Calculated properties

CaH2 in Fm-3m, no. 225, (110) facet, 17.1 Å thick layer by LDA -> work function 2.48 eV
Mo3Nb2 in C2/m, no. 12 by PBEsol -> elastic Debye temperature 416.7 K [measured: Nb0.4Mo0.6 (alloy, bcc, Im-3m): Debye temperature = 429 K (calorimetric)]
Br4F2Mg3 in I4/mmm, no. 139, iodine on the bromine site, 1 in every 16 substituted by r2SCAN (remark: doubtful: it includes the strain energy of another functional's geometry) -> substitution energy 0.83 eV
As5In6Sb in Cm, no. 8, (010) facet, 19.6 Å thick layer by PBEsol -> ionization potential 4.71 eV
As2BiGa2In2Sb in Pm, no. 6 by r2SCAN+D3(BJ)-ATM -> calculated band gap 0.00 eV
LuO3Y in C2/m, no. 12 by r2SCAN+D3(BJ)-ATM (remark: doubtful: it includes the strain energy of another functional's geometry) -> formation energy -3.85 eV/atom
ordered Ge0.9Si0.1 in R3m, no. 160, indium on the germanium site (site 4 of 9), 1 in every 36 substituted by PBE+D3 (remark: doubtful: it includes the strain energy of another functional's geometry) -> substitution energy 0.71 eV
La3YO6 in Pm by SevenNet-l3i5+D3(BJ) (machine-learned potential) -> bulk modulus 115 GPa
TlYS2 in R-3m, neutral Cu interstitial, 28-atom cell, from the pure elements by PET-MAD-S 1.6 (machine-learned potential) -> formation energy 1.05 eV
Hf2S8SnZr in P2/m, no. 10 by PBE+D3(BJ) -> lattice constant a 6.302 Å, lattice constant b 3.621 Å, lattice constant c 11.54 Å
O2Ti in Pnma, no. 62, (001) facet, 9.0 Å thick layer by r2SCAN -> calculated band gap 3.08 eV [measured: O2Ti (TiO2(B)): band gap = 3.0 eV (n-type)]
antifluorite Na2Te, (111) facet, 8.4 Å thick layer by PET-OMat-S (machine-learned potential) -> surface energy 0.17 J/m2
C3GeSi4 in P-43m, no. 215 by PET-OMAD-S (machine-learned potential) -> highest zone-centre vibration of the computed cell 663.2 cm⁻¹, energy of mixing from SiC and SiGe in the F-43m structure 367.8 meV/atom
Cu3InO2 in P2, no. 3, (100) facet, 13.6 Å thick layer by LDA (remark: doubtful: it includes the strain energy of another functional's geometry) -> surface energy 0.57 J/m2
Cd2O6SnTi in R3, no. 146, antimony on the cadmium site (site 1 of 2), 1 in every 8 substituted by PBEsol -> substitution energy 1.08 eV
C2Ge2PbSi3 in Cmm2, no. 35 by PBE -> density of states within about 0.4 eV of the Fermi level 0.288 states/eV per atom
O6Sr2TiZr in P4/m, no. 83 by rigid-ion Morse (force field) -> shear modulus (Hill average) 95.84 GPa, Young's modulus (Hill average) 240.1 GPa, highest zone-centre vibration of the computed cell 927.7 cm⁻¹, Poisson's ratio (Hill average) 0.253, longitudinal speed of sound in a polycrystal 7.475 km/s, transverse speed of sound in a polycrystal 4.301 km/s
HAlO2 in Cmc21 by rev-vdW-DF2 -> lattice constant a 2.882 Å, lattice constant b 12.01 Å, lattice constant c 3.722 Å [measured: a = 2.876, b = 12.24, c = 3.709 Å (diffraction, on the paper's own axes)]
Ir2Ni3PdSi3 in Amm2, no. 38 by PET-OMat-S (machine-learned potential) -> bulk modulus 212 GPa
tetragonal As2BaFe2 by r2SCAN (remark: doubtful) -> density of states within about 0.4 eV of the Fermi level 0.711 states/eV per atom
Al12Hf3Sc in P4mm, no. 99 by r2SCAN -> density of states within about 0.4 eV of the Fermi level 0.263 states/eV per atom
ordered Sn0.1Si0.4Ge0.5 in Cm, no. 8, gallium on the silicon site (site 4 of 4), 1 in every 12 substituted by r2SCAN -> substitution energy -0.03 eV
Ti2Si3C5 in R3m, neutral Si vacancy (site 3 of 3), 40-atom cell, from the pure elements by SevenNet-l3i5+D3(BJ) (machine-learned potential) (remark: doubtful: the cell, or its vacuum, may be too small for this result) -> formation energy 5.38 eV
Au2MgS4Si in Pmn21, no. 31 by PBE+D3(BJ) -> volume 20.8 Å³/atom